1. rock-salt InN in Fm-3m, -1.6% uniaxial strain along [001]: MACE-MPA-0 (machine-learned potential) average volume per atom 12.9 Å^3/atom; vs expt.: unstrained InN (P63mc): volume 15.39 Å³/atom (diffraction)
2. La2CdSn in Amm2, no. 38: DFT (r2SCAN) average DOS within approximately ±0.2 eV of the Fermi level 1.165 states/eV per atom, Fermi-surface average of v_F 1.856 10⁵ m/s
3. YScAlN3 in Imm2, no. 44, under 8 GPa pressure: BLYP average volume per atom 11.6 Å^3/atom
4. NaScMn4As4 in C2/m: DFT-PBEsol magnetization M 0.71 Bohr magnetons per atom
5. SiCO4 in C2221, no. 20, under 15 GPa pressure: PBE0@PBE calculated bandgap 9.68 eV
6. CoNiGeSi in P21/m, no. 11, under biaxial strain of -2% in the (010) plane: DFT-PBEsol a-axis length 5.137 Å, b lattice parameter 3.320 Å, unit-cell edge length c 5.718 Å, crystal density 7.437 g/cm³, mean nearest-neighbour distance 2.277 Å, minimum first-shell distance around Ni 2.279 Å
7. Nb3V3Fe5Zn in R3m, no. 160: DFT-PBE magnetization M 0.57 Bohr magnetons per atom
8. Mn3PdN in P-4m2, no. 115: DFT-PBE (remark: doubtful) formation energy from the elements -0.28 eV/atom
9. Cd3SeTe2 in P3m1, no. 156, under 4.5 GPa pressure: DFT (LDA) average volume per atom 28.8 Å^3/atom
10. RbZn4As3 in P4/mmm, no. 123, uniaxial [110] strain of -1.6%: PBEsol+D3(BJ) average volume per atom 20.5 Å^3/atom; vs expt.: unstrained RbZn4As3 (P4/mmm): volume 22.52 Å³/atom (200 K, diffraction)
11. TiNbSi4 in Amm2: DFT-PBEsol average volume per atom 14.3 Å^3/atom
12. GaScO3 in R32, no. 155: RPBE (remark: doubtful: it includes the strain energy of another functional's geometry) formation energy from the elements -2.49 eV/atom
13. TaGe2 in P6222, no. 180, uniaxial [0001] strain of -0.5%: DFT-PBEsol average DOS within approximately ±0.2 eV of the Fermi level 0.362 states/eV per atom, E(ε) − E(0) 0.513 meV per atom, σ_uniaxial (tensile > 0) -2.076 GPa
14. ordered Nb0.5Ta0.5VSi2 in Pmmm, no. 47: WC average DOS within approximately ±0.2 eV of the Fermi level 0.593 states/eV per atom
15. ordered AgTa0.5Nb0.5O3 in R3, no. 146, under biaxial strain of +3% in the (0001) plane: DFT-PBEsol average volume per atom 12.3 Å^3/atom
16. NiFeSeTe in Pmm2, no. 25: rev-vdW-DF2 crystal density 6.833 g/cm³, mean nearest-neighbour distance 2.388 Å, a-axis length 3.665 Å, b lattice parameter 3.698 Å, unit-cell edge length c 5.757 Å, avg. NN distance at the Ni site (8 neighbors) 2.518 Å
17. In7AlAs8 in P-42m: DFT (r2SCAN) average volume per atom 27.7 Å^3/atom
18. PtNi3 in Cmmm, no. 65: MACE-MPA-0 (machine-learned potential) formation energy from the elements -0.04 eV/atom
19. ZrSnO4 in Cmmm, -2% biaxial strain in the (010) plane: DFT-PBEsol (remark: doubtful) mean in-plane stress σ_∥ (positive = tensile) -12.26 GPa
20. Pb3SnHf2O9 in P4/mmm: AM05 calculated lowest direct band-gap energy E_dir 2.505 eV
21. WVSSe3, nanosheet, at the lattice parameters of WMoSSe3: DFT-PBEsol mean nearest-neighbour distance 2.407 Å, vertical distance between the top and bottom atoms 3.301 Å, avg. NN distance at the V site (6 neighbors) 2.442 Å
22. SrCaPt3O8 in R3m, no. 160: DFT-PBEsol hole effective mass (harmonic mean over directions) 2.596 m₀
23. ordered NiAs0.5Sb0.5 in Cm, no. 8: DFT (LDA) average DOS within approximately ±0.4 eV of the Fermi level 0.505 states/eV per atom
24. MgZnSn2O6 in R3, -0.75% biaxial strain in the (0001) plane: DFT-PBEsol strain perpendicular to the (0001) plane 0.624 %